formula, symmetry, case, measured, theory, remark, result
platinum palladium silicide (Pt₃PdSi₄), Pm, -, -, PBEsol, -, volume 14.8 Å³ per atom
Cd₂HgSe₂Te₂Zn, Pc, "m/n superlattice, m = 2, n = 2", -, PET-MAD-S 1.6 (machine-learned potential), -, formation energy from the elements -0.57 eV/atom
ZrWN2, P-6m2, 2 + 2 superlattice, -, PBEsol, -, "near-Fermi-level density of states (DOS, window half-width ≈ 0.4 eV) 0.354 states/eV per atom"
Cr₂S₂Se, -, "ultrathin sheet, bilayer, one layer rotated by 180°, S directly above Cr", -, LDA, -, magnetization M 0.80 μB per atom
MoS₂Se₂W, P3m1, "m/n superlattice, m = 2, n = 2", "MoS2Se2W (alloy, P63/mmc): optical gap = 1.74 eV (nanostructure, UV-Vis absorbance)", GW (G₀W₀@PBE), doubtful, calculated energy gap 1.35 eV
BaSrHfSnO6, F-43m, 1 + 1 superlattice, -, LDA, doubtful, direction-averaged hole mass mh (harmonic mean) 1.160 m₀
Bi₂Se₂Te, -, "ultrathin sheet, 2L, parallel orientation, Se eclipsing Se", -, r2SCAN, -, ionization potential 5.98 eV
S₂SiTa₂, -, ultrathin sheet, -, MACE-MPA-0 (machine-learned potential), doubtful: it includes the strain energy of another functional's geometry, formation energy from the elements -0.63 eV/atom
CoCu, P-3m1, -, -, PBE, -, magnetization M 0.80 μB per atom
ordered Zr₀.₅Hf₀.₅O₂, Cmmm, -, -, PBE, -, formation energy from the elements -3.48 eV/atom
MoS₂ (molybdenum disulfide), -, "ultrathin sheet, bilayer, one layer rotated by 180°, S directly above Mo", -, HSE06, -, conduction band minimum below the vacuum level 4.09 eV
PdIr, P-3m1, 2 + 2 superlattice, -, MS2, doubtful: it includes the strain energy of another functional's geometry, formation energy from the elements 0.12 eV/atom